cubic ordered HgTe0.75Se0.25 [P-43m] by PBE (remark: doubtful) => G_Hill 10.72 GPa, VRH-averaged elastic modulus E 29.25 GPa, Poisson's ratio from the Hill-averaged bulk and shear moduli 0.364, longitudinal wave speed cL in a polycrystal 2.596 km/s, transverse sound velocity vt of the polycrystalline aggregate 1.200 km/s, Debye temperature from elastic constants 122.7 K
zinc-blende CdTe [F-43m] by PET-MAD-S 1.6 (machine-learned potential) => G_Hill 9.16 GPa, VRH-averaged elastic modulus E 25.37 GPa, elastic modulus C11 43.43 GPa, elastic modulus C12 33.78 GPa, elastic modulus C44 14.04 GPa, Poisson's ratio from the Hill-averaged bulk and shear moduli 0.386 [lab value: shear modulus 14.2 GPa, Young's modulus 36.52 GPa (cubic), C11 53.51 GPa (zincblende, 298 K), C12 36.5 GPa (zinc blende), C44 20.44 GPa (single crystal, 293 K, ultrasonic), Poisson's ratio 0.41 (zincblende)]
hexagonal Hf5SnC6 [P-62m] by PET-MAD-S 1.6 (machine-learned potential) => G_Hill 100.4 GPa, VRH-averaged elastic modulus E 251.4 GPa, maximum zone-centre phonon frequency ω_max of the modelled cell 637.6 cm^-1, Poisson's ratio from the Hill-averaged bulk and shear moduli 0.253, longitudinal wave speed cL in a polycrystal 5.503 km/s, transverse sound velocity vt of the polycrystalline aggregate 3.166 km/s
Si5Ge2Sn3 [Cm] by MACE-MPA-0 (machine-learned potential) => G_Hill 28.05 GPa, VRH-averaged elastic modulus E 73.41 GPa, Poisson's ratio from the Hill-averaged bulk and shear moduli 0.309, empirical Vickers hardness estimate 4.235 GPa
monoclinic TiVSi4 [P2_1/m] by PET-OMat-S (machine-learned potential) => G_Hill 85.35 GPa, VRH-averaged elastic modulus E 213.0 GPa, Poisson's ratio from the Hill-averaged bulk and shear moduli 0.248, longitudinal wave speed cL in a polycrystal 7.731 km/s, transverse sound velocity vt of the polycrystalline aggregate 4.476 km/s, Debye temperature from elastic constants 617.9 K
hexagonal BN (boron nitride) [P-6m2] by r2SCAN+rVV10 => G_Hill 102.8 GPa, VRH-averaged elastic modulus E 250.8 GPa, elastic modulus C11 935.9 GPa, elastic modulus C12 206.7 GPa, elastic modulus C13 -1.21 GPa, elastic modulus C33 42.80 GPa [lab value: BN (h-BN, P63/mmc): Young's modulus 84 GPa (ceramic, 298 K); BN (zincblende, F-43m): shear modulus 410 GPa (ceramic, resonance ultrasound spectroscopy with micromechanics correction)]
monoclinic ordered InGa0.5Al0.5BAs3 [Cm] by PET-MAD-S 1.6 (machine-learned potential) => G_Hill 46.53 GPa, VRH-averaged elastic modulus E 115.7 GPa, maximum zone-centre phonon frequency ω_max of the modelled cell 619.5 cm^-1, enthalpy of mixing ΔH_mix from the Cm end members In2Ga3AlAs6 and In2B3AlAs6 -6.681 meV atom⁻¹
L12 FeCu3 [Pm-3m] by PET-OMat-S (machine-learned potential) (remark: not the ground state) => G_Hill 40.05 GPa, VRH-averaged elastic modulus E 109.1 GPa, maximum zone-centre phonon frequency ω_max of the modelled cell 246.3 cm^-1, mixing energy relative to Fe and Cu in the Fm-3m structure 172.7 meV atom⁻¹, Poisson's ratio from the Hill-averaged bulk and shear moduli 0.362
tetragonal CoCu [P4/mmm] by MACE-MPA-0 (machine-learned potential) => G_Hill 69.83 GPa, VRH-averaged elastic modulus E 183.3 GPa, Poisson's ratio from the Hill-averaged bulk and shear moduli 0.312, longitudinal wave speed cL in a polycrystal 5.368 km/s, transverse sound velocity vt of the polycrystalline aggregate 2.805 km/s, Debye temperature from elastic constants 414.4 K
Re2AlB2 [Cmmm] by PET-MAD-S 1.6 (machine-learned potential) => G_Hill 153.8 GPa, VRH-averaged elastic modulus E 397.4 GPa
monoclinic ordered In0.8Ga0.2P0.4Sb0.6 [Cm] by PET-OMAD-S (machine-learned potential) => G_Hill 22.75 GPa, VRH-averaged elastic modulus E 59.28 GPa, maximum zone-centre phonon frequency ω_max of the modelled cell 321.6 cm^-1, Poisson's ratio from the Hill-averaged bulk and shear moduli 0.303, empirical Vickers hardness estimate 3.436 GPa, longitudinal wave speed cL in a polycrystal 3.854 km/s
orthorhombic HfSn2GeO8 [Imm2] by PBE => G_Hill 92.33 GPa, VRH-averaged elastic modulus E 237.7 GPa, Poisson's ratio from the Hill-averaged bulk and shear moduli 0.287